DFT results

Formula & Space group & Functional & Remark & Result & expt. \\
\hline
Ca$_{10}$Ge$_{16}$B$_{6}$O$_{51}$ & Pba2 & r2SCAN & - & theoretical bandgap 3.81 eV & - \\
Li$_{2}$PbGeS$_{4}$ & I$\bar{4}$2m & r²SCAN0 & - & mean atomic volume 20.7 A^3/atom & - \\
rock salt VN & Fm$\bar{3}$m & PBE+U & - & longitudinal sound speed c$_{l}$ 8.48 km s⁻¹; v$_{T}$ 4.99 km s⁻¹; Debye temperature (Θ$_{D}$) 767 K & Debye temperature = 527 K (NaCl type, 298 K, diffraction, X-ray Debye-Waller factors) \\
orthorhombic LuFeO$_{3}$ & Pnma & LDA & - & formation energy -2.71 eV/atom & - \\
cubic Rb$_{2}$TeI$_{6}$ & - & PBE & - & formation energy -0.77 eV/atom & - \\
SmCrO3 & Pnma & B3LYP & 4f levels left out & theoretical bandgap 4.46 eV & - \\
Ba$_{3}$Gd$_{2}$P$_{4}$S$_{16}$ & Pbcn & rev-vdW-DF2 & - & mean atomic volume 24.8 A^3/atom & volume = 24.87 Å³/atom (293 K, diffraction) \\
awaruite (FeNi$_{3}$) & - & BLYP & - & Fe spin moment 2.92 μ_B; Ni spin moment 0.67 μ_B & ordered moment = 2.97 μB (Cu3Au type (L1_2), for Fe, 298 K, neutron diffraction and magnetization), ordered moment = 0.6 μB (for Ni, ordered alloy, neutron diffraction and magnetization) \\
RbAuI$_{3}$ & C2/m & rVV10 & - & formation energy -0.66 eV/atom & - \\
alpha-NiS & - & vdW-DF3-opt2 & - & elastic stiffness constant C$_{33}$ 220 GPa; elastic stiffness constant C$_{44}$ 9.5 GPa; elastic stiffness constant C$_{66}$ 19.5 GPa & - \\
tetragonal zircon BiVO$_{4}$ & - & r²SCAN+D3 & - & incompressibility 129 GPa & BiVO4 (C2/c): bulk modulus = 150 GPa \\
Co2FeSi & Fm-3m & LAK & - & mean atomic volume 11.4 A^3/atom & - \\